Simulation summary

HSEsol+SOC predicts that RhLa3S2 in No. 139 has an average volume per atom of 25 A^3/atom.
hybrid DFT (HSE06) gives Co7Nb6 μ phase an average volume per atom of 14 A^3/atom.
DFT (PBEsol) gives Ru2Mn2Ti2ZrHf in No. 115 an average volume per atom of 15 A^3/atom.
DFT-LDA gives thallium hexachlorostannate (Tl2SnCl6) in No. 225 (-1.5% isotropic strain within the (001) plane) an average volume per atom of 25 A^3/atom. Experimentally, unstrained Tl2SnCl6 (Fm-3m) has a volume of 27.53 Å³/atom (diffraction).